Calculated properties

Crystal & Symmetry & Case & Functional & Result & measured \\
\hline
intermetallic Li2PdIn & F-43m, cubic & - & r2SCAN & plasma frequency 7.34 eV; rms Fermi velocity 9.67 ×10⁵ m/s; resistivity times mean free path 9.04 ×10⁻¹⁶ Ω m² & - \\
MgNi2P2 & I4/mmm & - & r2SCAN & colour CIELAB (L*) 69; colour CIELAB (a*) 1; colour CIELAB (b*) -3; colour CIELAB (C*) 4 & - \\
NaIO3 & Pnma & - & r2SCAN & electrons per atom (filled shells, I 5p) 2.3; band centre from the valence band top (filled shells, I 5p) -4.66 eV; electrons per atom (filled shells, O 2p) 5.0; band centre from the valence band top (filled shells, O 2p) -1.91 eV & - \\
CaNi2(AsO4)2 & R-3, rhombohedral & - & r²SCAN+U & distance to the next valence band of its spin 0.00 eV & - \\
NiGaAl4 & I41/amd & - & r2SCAN & electrons per atom (filled shells, Al 3p) 2.0; band centre from the Fermi level (filled shells, Al 3p) -3.88 eV & - \\
Ag3SiF7 & Cm, monoclinic & - & r2SCAN & bulk over shear modulus 4.09; longitudinal sound speed 3.12 km/s; transverse sound speed 1.34 km/s; mean sound speed 1.51 km/s; Debye temperature 192 K; minimum lattice thermal conductivity 0.59 W/(m K) & - \\
LiMg2AlS4 & Pmn21 & - & r²SCAN + SOC & valence spin splitting 0.00 meV; valence spin splitting coefficient α 0.09 eV Å; conduction spin splitting 0.00 meV & - \\
KYbP2O7 & P21/c & - & r2SCAN & volume 15 Å³ per atom & volume 15.17 Å³/atom (298 K, diffraction) \\
Mg2Co3Ni & R-3m & - & r2SCAN & field gradient Vzz (Mg) 0.02 ×10²¹ V/m²; field gradient Vzz (Co) -4.05 ×10²¹ V/m²; field gradient's asymmetry (Co) 0.80; quadrupole coupling size (Co) 41.1 MHz; highest NQR line (Co) 8.21 MHz; field gradient Vzz (Ni) -2.53 ×10²¹ V/m² & - \\
zirconium nickel ruthenium antimonide (Zr2NiRuSb2) & I-42d, tetragonal & 121Sb Mössbauer spectroscopy & r2SCAN & isomer shift against InSb (Sb) 2.59 mm/s; quadrupole coupling (Sb) 2.88 mm/s; field gradient Vzz (Sb) -6.57 ×10²¹ V/m²; field gradient's asymmetry (Sb) 0.95 & - \\
calcium tin fluoride (CaSnF6) & P312, trigonal & - & r2SCAN & bulk over shear modulus 1.85; longitudinal sound speed 3.91 km/s; transverse sound speed 2.19 km/s; mean sound speed 2.44 km/s; Debye temperature 293 K; minimum lattice thermal conductivity 0.75 W/(m K) & - \\
calcium palladium indium germanide (Ca2Pd4InGe3) & P-4m2, tetragonal & - & r2SCAN & field gradient Vzz (Ca) 0.89 ×10²¹ V/m²; field gradient's asymmetry (Ca) 0.58; quadrupole coupling size (Ca) 0.876 MHz; highest NQR line (Ca) 0.181 MHz; field gradient Vzz (In) -8.18 ×10²¹ V/m²; field gradient's asymmetry (In) 0.00 & - \\
Sr3In2(PO4)4 & P21/c & - & r2SCAN & distance to the next valence band 0.00 eV & - \\
LiPuSnCl6 & P-31c & - & r²SCAN+U & site moments (Pu) 4.72 μB & - \\
ZnGeF6 & P-31c, trigonal & - & r2SCAN & quadrupole coupling size (Ge) 2.54 MHz; highest NQR line (Ge) 0.424 MHz; field gradient Vzz (F) 16.1 ×10²¹ V/m²; field gradient's asymmetry (F) 0.21 & - \\
Ba6N3IBr2 & P-3m1, trigonal & - & r²SCAN+rVV10 & electron mass (in the ab plane) 0.53 m_e; electron mass (along c) 0.83 m_e & - \\